DFT results

| compound | space group | system | theory | remark | result | observed |
|---|---|---|---|---|---|---|
| monoclinic GaSc5N6 | C2/m, No. 12 | - | RPBE | - | orientationally averaged effective hole mass (harmonic average) 0.431 m_e | - |
| YCrAsS | P4/nmm | on the lattice of LaCrAsS | DFT-PBEsol | - | DOS near E_F (about ±0.2 eV) 0.259 states/eV per atom; maximum site-projected spin moment 2.808 Bohr magnetons | - |
| TaMo2N3 | P-6m2 | +1% uniaxial strain along [0001] | PET-OMat-S (machine-learned potential) | - | atomic volume 10.4 Å3/atom | - |
| A-site-ordered spinel Cr4GaCuS8 | - | uniaxial strain ∥ [111]: -2% | DFT-PBE | doubtful | DOS near E_F (about ±0.4 eV) 0.117 states/eV per atom; spin polarization near the Fermi level 39.50 %; uniaxial stress σ (positive in tension) -2.417 GPa | - |
| cubic GaAu3 | Pm-3m, No. 221 | - | DFT-PBEsol | without LO-TO splitting | highest Γ-point phonon frequency 141 1/cm | - |
| tetragonal ordered Sn0.5Ge0.5S | P4/nmm, No. 129 | - | rev-vdW-DF2 | - | ΔE_f -0.31 eV atom⁻¹ | - |
| rhombohedral Y2Lu4O9 | R3, No. 146 | - | MACE-MPA-0 (machine-learned potential) | - | atomic volume 13.1 Å3/atom | - |
| rhombohedral Te3MoO12 | R-3, No. 148 | (0001)-plane biaxial strain: +0.5% | DFT-PBE | - | atomic volume 12.8 Å3/atom | - |
| hexagonal MoNi6Si6 | P6/mmm, No. 191 | (0001)-plane biaxial strain: -1.2% | MACE-MPA-0 (machine-learned potential) | - | energy difference ΔE with respect to the unstrained lattice 4.745 meV/atom; half-trace of the in-plane stress tensor (compression negative) -5.570 GPa | - |
| monoclinic ordered VGe0.25Si1.75 | C2, No. 5 | - | PET-OMat-S (machine-learned potential) | - | atomic volume 13.1 Å3/atom | - |
| monoclinic Mo2NbHf | P2/m, No. 10 | - | DFT-r2SCAN | - | DOS near E_F (about ±0.2 eV) 0.989 states/eV per atom; mean magnitude of the group velocity on the Fermi surface 4.538 10⁵ m/s | - |
| tetragonal IrCeSi3 | I4mm, No. 107 | - | DFT-PBE | - | computed band-gap energy 0.00 eV | band gap 0 eV (a metal, no gap) |
| orthorhombic AlCuNb2 | Pmmm, No. 47 | (001)-plane biaxial strain: +1% | PET-MAD-S 1.6 (machine-learned potential) | - | atomic volume 15.8 Å3/atom | - |
| wurtzite GaAs | P63mc | - | SevenNet-0 (machine-learned potential) | without LO-TO splitting | highest Γ-point phonon frequency 220 1/cm | GaAs (P63mc): highest zone-centre phonon 267 cm⁻¹ (nanostructure, Raman scattering at room temperature) |
| MnNiP | P-62m | - | DFT (LDA) | - | DOS near E_F (about ±0.2 eV) 0.661 states/eV per atom; spin polarization near the Fermi level -55.98 %; maximum site-projected spin moment 2.089 Bohr magnetons | - |
| SnBiSbS4 | I-4m2 | - | DFT (LDA) | - | atomic volume 24.5 Å3/atom | - |